First-principles data

LuScSi2O7 [#12], C2 ordered phase, 67% dissimilar pairs by r2SCAN (remark: doubtful) => hole effective mass mh* harmonically averaged over directions 3.134 m_0
LiNb2O5 [Pnma] by HSEsol (remark: doubtful: a missing or small moment may come from starting with too little spin, or none) => calculated energy gap 0.00 eV
Li2BaTa2O7 [#139], uniaxial strain ε = +0.75% along [110] by PBEsol (remark: doubtful) => hole effective mass mh* harmonically averaged over directions 1.403 m_0
α-PbO2-type TiO2 by PBEsol => density 4.360 g/cm³, nearest-neighbor distance averaged over all atoms 1.867 angstrom, lattice parameter a 4.538 angstrom, b 5.495 angstrom, c-axis lattice parameter 4.879 angstrom, mean Ti-site bond distance (CN = 6) 1.966 angstrom [experimental value: density 4.39 g/cm³ (srilankite), a = 4.531, b = 5.501, c = 4.906 Å (powder, on the paper's own axes)]